Lu1 S2 [P2_1/c, No. 14] / PBEsol / volume 18.3 Å³ per atom
wolframite InTaO4 [P2/c, No. 13], uniaxial strain ε = -1% along [100] / PBEsol / electron effective mass 1.03 electron masses
TiV2Mo [Immm], on the lattice of TiV2Cr / r2SCAN / density of states within about 0.2 eV of the Fermi level 1.233 states/eV per atom / mean Fermi velocity 3.333 10⁵ m/s / shear modulus (Hill average) 64.20 GPa / Young's modulus (Hill average) 176.7 GPa / Poisson's ratio (Hill average) 0.376 / longitudinal speed of sound in a polycrystal 6.559 km/s
Mo1 Se4 Zr1 [Cm, No. 8] / PBEsol / calculated band gap 0.00 eV
Hf1 S6 Ta1 Zr1 [P3m1, No. 156], pressure: 0.5 GPa / r2SCAN+D3(BJ) / volume 21.0 Å³ per atom
NaAu3MnTe4 [P-43m], on the lattice of NaAu3TiTe4 / PBEsol / magnetic moment 0.34 μB per atom
P1 Pd5 [C2/m, No. 12] / r2SCAN / lowest optical phonon at the zone centre (negative if imaginary) 59.63 cm⁻¹
S4 Sn3 Te2 [P3m1, No. 156], biaxial ε_∥ = -1%, (0001) plane / LDA / calculated band gap 0.00 eV
Ti6In2C [Fm-3m] / MACE-MPA-0 (machine-learned potential) / volume 16.5 Å³ per atom
Mg8SeTe7 [Pmm2] / r2SCAN / electron effective mass 0.23 electron masses
LaP2 [Fm-3m] / HSEsol / density of states within about 0.2 eV of the Fermi level 0.801 states/eV per atom / mean Fermi velocity 6.827 10⁵ m/s
C10H10F2CdN6O2 [P-1] / LDA (remark: doubtful) / electron effective mass 3.33 electron masses
Rh7Ag [Fm-3m] / PET-OMAD-S (machine-learned potential) / longitudinal speed of sound in a polycrystal 6.066 km/s / transverse speed of sound in a polycrystal 3.380 km/s / elastic Debye temperature 467.1 K
As1 Fe1 Ni5 [P4/mmm, No. 123], pressure: 5 GPa / HSE06 / density of states within about 0.2 eV of the Fermi level 0.162 states/eV per atom / spin polarisation near the Fermi level 1.59 % / largest spin moment on one atom 3.555 μB
Au2 Ni3 Pd1 Ta2 [I2_12_12_1, No. 24] / HISS (remark: doubtful: it includes the strain energy of another functional's geometry) / energy relative to the C222 order -26.46 meV/atom
C1 Cd1 N2 [R-3m, No. 166], biaxial ε_∥ = -0.8%, (0001) plane / PBEsol / volume 13.0 Å³ per atom; vs experimental value: unstrained C1 Cd1 N2 (R-3m): volume 13.10 Å³/atom (diffraction)